[MACE-MPA-0 (machine-learned potential)] MnAl2O4 spinel (Fd-3m) (remark: not the ground state): polycrystalline P-wave velocity = 8.374 km/s, transverse elastic wave velocity in the polycrystal = 4.216 km/s, elastic-constant Debye temperature TD = 648.6 K
[PBEsol] Zr3Hf5N8O4 (Imm2) (remark: doubtful: it relaxed to a cell whose proportions differ from the given one's by over 8%): polycrystalline P-wave velocity = 5.802 km/s, transverse elastic wave velocity in the polycrystal = 2.535 km/s, elastic-constant Debye temperature TD = 329.7 K
[SevenNet-0 (machine-learned potential)] W (Im-3m): polycrystalline P-wave velocity = 4.266 km/s, transverse elastic wave velocity in the polycrystal = 1.291 km/s, elastic-constant Debye temperature TD = 173.0 K; vs experiment: longitudinal speed of sound 5410 m/s, transverse speed of sound 2.89 km/s (polycrystal, 295 K), Debye temperature 310 K (approximate value)
[PBEsol+SOC] CdMg3Te4 (Pm-3m): polycrystalline P-wave velocity = 3.989 km/s, transverse elastic wave velocity in the polycrystal = 2.221 km/s, elastic-constant Debye temperature TD = 248.0 K
[PBEsol] GaAl2In3P6 (Cm): polycrystalline P-wave velocity = 5.659 km/s, transverse elastic wave velocity in the polycrystal = 3.121 km/s, elastic-constant Debye temperature TD = 365.6 K
[PBEsol] Ga4RhLaSiGe (P4mm): polycrystalline P-wave velocity = 4.543 km/s, transverse elastic wave velocity in the polycrystal = 2.243 km/s, elastic-constant Debye temperature TD = 284.6 K
[MACE-MPA-0 (machine-learned potential)] AlCuCoTa (F-43m): polycrystalline P-wave velocity = 5.346 km/s, transverse elastic wave velocity in the polycrystal = 2.378 km/s, elastic-constant Debye temperature TD = 335.7 K
[SevenNet-0 (machine-learned potential)] MgNbCo2 (Fm-3m): polycrystalline P-wave velocity = 5.658 km/s, transverse elastic wave velocity in the polycrystal = 2.405 km/s, elastic-constant Debye temperature TD = 336.9 K
[PBEsol] SnHf2Ca3N6 (C2/m): polycrystalline P-wave velocity = 6.691 km/s, transverse elastic wave velocity in the polycrystal = 4.018 km/s, elastic-constant Debye temperature TD = 564.8 K
[r2SCAN] NiCu3Se4 (P-43m): polycrystalline P-wave velocity = 2.771 km/s, transverse elastic wave velocity in the polycrystal = 1.473 km/s, elastic-constant Debye temperature TD = 179.1 K
[PBEsol] InRhNbNa (F-43m): polycrystalline P-wave velocity = 5.005 km/s, transverse elastic wave velocity in the polycrystal = 2.595 km/s, elastic-constant Debye temperature TD = 338.1 K
[PBEsol] MgScGaSe4 (P222): polycrystalline P-wave velocity = 3.374 km/s, transverse elastic wave velocity in the polycrystal = 1.507 km/s, elastic-constant Debye temperature TD = 169.2 K
[MACE-MPA-0 (machine-learned potential)] Ga2Al2InBP6 (Cm): polycrystalline P-wave velocity = 6.265 km/s, transverse elastic wave velocity in the polycrystal = 3.370 km/s, elastic-constant Debye temperature TD = 411.0 K
[SevenNet-0 (machine-learned potential)] Pd6AlIn (Fm-3m): polycrystalline P-wave velocity = 4.556 km/s, transverse elastic wave velocity in the polycrystal = 1.973 km/s, elastic-constant Debye temperature TD = 264.5 K
[PBEsol] HfNi2Ru4Zn (Amm2): polycrystalline P-wave velocity = 5.330 km/s, transverse elastic wave velocity in the polycrystal = 2.615 km/s, elastic-constant Debye temperature TD = 367.5 K
[SG4] ScNa2SbSe2S2 (P2/m): polycrystalline P-wave velocity = 4.572 km/s, transverse elastic wave velocity in the polycrystal = 2.672 km/s, elastic-constant Debye temperature TD = 312.8 K